Simulation summary

## K<sub>2</sub>MgH<sub>4</sub>Cr<sub>2</sub>O<sub>10</sub> [P-1], point defect S<sub>O</sub> (site 2 of 5), 1 out of 20
RS-DDH results
calculated max. energy gap near E<sub>F</sub>: 4.842 eV
calculated E<sub>gap</sub> (HOMO-LUMO): 4.842 eV

## In<sub>5</sub>NP<sub>2</sub>As<sub>2</sub> [Cm], neutral point defect As<sub>P</sub> (site 2 of 2), 30-atom simulation cell
r2SCANh results
calculated max. energy gap near E<sub>F</sub>: 0.216 eV
calculated E<sub>gap</sub> (HOMO-LUMO): 0.216 eV

## GaCrB<sub>2</sub>O<sub>6</sub> [R-3], neutral point defect Vac<sub>B</sub>, 40-atom simulation cell
DFT (r2SCAN) results
calculated max. energy gap near E<sub>F</sub>: 1.654 eV
calculated E<sub>gap</sub> (HOMO-LUMO): 0.449 eV

## Ba2MgMoO6 [Fm-3m], S substituting for O, 1 in 24
B3LYP results
calculated max. energy gap near E<sub>F</sub>: 3.015 eV
calculated E<sub>gap</sub> (HOMO-LUMO): 3.015 eV
measured: undoped Ba2MgMoO6 (Fm-3m): band gap = 2.7 eV (powder, diffuse reflectance)

## α-PbO2-type GeO2 [Pbcn]
GW (G₀W₀@r2SCAN) results
calculated max. energy gap near E<sub>F</sub>: 4.468 eV
calculated E<sub>gap</sub> (HOMO-LUMO): 4.468 eV
measured: GeO2 (rutile, P42/mnm): band gap = 4.68 eV

## VAg<sub>3</sub>Se<sub>4</sub> [Pmn2<sub>1</sub>]
DFT (PBEsol) results
calculated max. energy gap near E<sub>F</sub>: 0.334 eV
calculated E<sub>gap</sub> (HOMO-LUMO): 0.334 eV

## Li<sub>2</sub>KF<sub>3</sub> [I4/mmm]
mBEEF results
calculated max. energy gap near E<sub>F</sub>: 8.446 eV
calculated E<sub>gap</sub> (HOMO-LUMO): 8.446 eV

## H6NC2OCl [P21/m], P substituting for C (next to 3 H), 1 in 8
HSE06+D3 results
calculated max. energy gap near E<sub>F</sub>: 3.097 eV
calculated E<sub>gap</sub> (HOMO-LUMO): 2.150 eV
total spin magnetic moment of the cell: 1 μB
maximum site-projected spin moment: 0.237 μB

## V<sub>2</sub>MnBaK<sub>2</sub>O<sub>8</sub> [P-3m1], neutral point defect Mn<sub>V</sub>, 28-atom simulation cell
hybrid DFT (HSE06) results
calculated max. energy gap near E<sub>F</sub>: 3.107 eV
calculated E<sub>gap</sub> (HOMO-LUMO): 3.107 eV
total spin magnetic moment of the cell: 12 μB
maximum site-projected spin moment: 4.438 μB

## Al<sub>2</sub>CoTeO<sub>8</sub> [Cmmm]
hybrid DFT (HSE06) results
calculated max. energy gap near E<sub>F</sub>: 1.984 eV
calculated E<sub>gap</sub> (HOMO-LUMO): 1.984 eV
maximum site-projected spin moment: 0.821 μB

## Ti<sub>2</sub>PbCaO<sub>6</sub> [Amm2], neutral point defect Vac<sub>Ti</sub>, 30-atom simulation cell
hybrid DFT (HSE06) results
calculated max. energy gap near E<sub>F</sub>: 1.779 eV
calculated E<sub>gap</sub> (HOMO-LUMO): 1.779 eV

## B-type lutetium sesquioxide, point defect S<sub>O</sub> (site 2 of 5), 1 out of 18
hybrid DFT (HSE06) results
calculated max. energy gap near E<sub>F</sub>: 4.814 eV
calculated E<sub>gap</sub> (HOMO-LUMO): 4.814 eV
measured: undoped Lu2O3 (Ia-3): band gap = 5.5 eV

## ZnAlSiN3 [P1], Pb substituting for Al, 1 in 6
DD-r2SCANH results
calculated max. energy gap near E<sub>F</sub>: 1.783 eV
calculated E<sub>gap</sub> (HOMO-LUMO): 1.628 eV
total spin magnetic moment of the cell: 1 μB
maximum site-projected spin moment: 0.191 μB

## chalcopyrite silver gallium disulfide, vanadium replacing Ag, 1 out of 8
DFT (PBEsol) results
remark: doubtful: the moment doesn't fit the electron count, so bands are partly filled on this k-mesh
calculated max. energy gap near E<sub>F</sub>: 0.779 eV
calculated E<sub>gap</sub> (HOMO-LUMO): 0.000 eV
measured: undoped AgGaS2 (I-42d): band gap = 2.7 eV

## ordered Mg<sub>0.4</sub>Cd<sub>0.4</sub>Zn<sub>0.2</sub>Te [Cm], point defect Sb<sub>Te</sub> (site 1 of 5), 1 out of 15
MVS results
calculated max. energy gap near E<sub>F</sub>: 1.943 eV
calculated E<sub>gap</sub> (HOMO-LUMO): 0.019 eV

## VScP<sub>2</sub>O<sub>8</sub> [C2/m], neutral point defect Va<sub>O</sub> (site 3 of 3), 36-atom simulation cell
hybrid DFT (HSE06) results
calculated max. energy gap near E<sub>F</sub>: 3.115 eV
calculated E<sub>gap</sub> (HOMO-LUMO): 3.115 eV
total spin magnetic moment of the cell: 6 μB
maximum site-projected spin moment: 1.633 μB

## Y2NiZnO6 [R-3], Cd substituting for Zn, 1 in 4
hybrid DFT (HSE06) results
calculated max. energy gap near E<sub>F</sub>: 2.431 eV
calculated E<sub>gap</sub> (HOMO-LUMO): 2.431 eV

## beta-moly disilicide [P6<sub>2</sub>22], point defect Pb<sub>Si</sub>, 1 out of 18
r2SCANh results
calculated max. energy gap near E<sub>F</sub>: 0.460 eV
calculated E<sub>gap</sub> (HOMO-LUMO): 0.460 eV

## silicon(IV) oxide [Cmc2<sub>1</sub>], point defect S<sub>O</sub> (site 5 of 5), 6.25% S doping
hybrid DFT (HSE06) results
calculated max. energy gap near E<sub>F</sub>: 6.099 eV
calculated E<sub>gap</sub> (HOMO-LUMO): 6.099 eV
measured: undoped SiO2 (amorphous, fused silica): band gap = 9.0 eV (298 K)

## cubic double perovskite strontium aluminum niobate, point defect Na<sub>Sr</sub>, 7.14% Na doping
hybrid DFT (HSE06) results
remark: doubtful: differences from other cells or methods may come from unequal k-meshes, smearings or other settings
calculated max. energy gap near E<sub>F</sub>: 4.510 eV

## ZrTeHI, Se substituting for Te in a sheet, 1 in 9
hybrid DFT (HSE06) results
calculated max. energy gap near E<sub>F</sub>: 2.337 eV
calculated E<sub>gap</sub> (HOMO-LUMO): 2.337 eV

## wolframite indium orthotantalate [P2/c], point defect Zn<sub>Ta</sub>, 1 out of 4
r2SCANh results
calculated max. energy gap near E<sub>F</sub>: 2.960 eV
calculated E<sub>gap</sub> (HOMO-LUMO): 0.699 eV
total spin magnetic moment of the cell: 3 μB
maximum site-projected spin moment: 0.867 μB

## TaFeRa<sub>2</sub>O<sub>6</sub> [Fm-3m]
hybrid DFT (HSE06) results
remark: not the ground state
calculated max. energy gap near E<sub>F</sub>: 2.845 eV
calculated E<sub>gap</sub> (HOMO-LUMO): 2.845 eV
maximum site-projected spin moment: 4.234 μB

## Ti<sub>3</sub>SiO<sub>8</sub> [Pm], vanadium replacing Ti (site 3 of 3), 1 out of 6
r2SCAN50 results
calculated max. energy gap near E<sub>F</sub>: 7.551 eV
calculated E<sub>gap</sub> (HOMO-LUMO): 7.551 eV
total spin magnetic moment of the cell: 1 μB
maximum site-projected spin moment: 0.821 μB